HSEsol run on Ge₂ZrHfO₆ [Pmm2] finished: computed energy gap = 2.2 eV
DFT (LDA) run on Heusler MnCo₂Ge finished: bulk modulus B0 = 246 GPa
MACE-MPA-0+D3(BJ) (machine-learned potential) run on FeAs₂ [Pnnm] finished: average volume per atom = 14 Å3/atom [expt.: volume = 15.24 Å³/atom (diffraction)]
DFT (PBEsol) run on SiC [Cm] finished: average volume per atom = 11 Å3/atom [expt.: SiC (24-layer polytype, R3m): volume = 10.37 Å³/atom (diffraction)]
RPBE run on HfNbN₂ [P4/mmm] finished: formation energy = -1.4 eV/atom
DFT (PBE) run on HfZrO₄ [P4̄m2] finished: formation energy = -3.5 eV/atom
DFT (PBE) run on B1 PbS finished: unit-cell edge length a = 6.000 Å, density ρ = 7.358 g/cc, mean NN distance = 3.000 Å [expt.: a = 5.931 Å (NaCl type), density = 7.596 g/cm³ (galena, calculated from lattice constants, X-ray cell)]
PET-MAD-S 1.6 (machine-learned potential) run on Al₃GaO₆ [Cm], biaxially strained by -1.5% in the (010) plane finished: strain energy Es = 5.930 meV/atom, average of the two in-plane principal stresses (tension taken as positive) = -6.620 GPa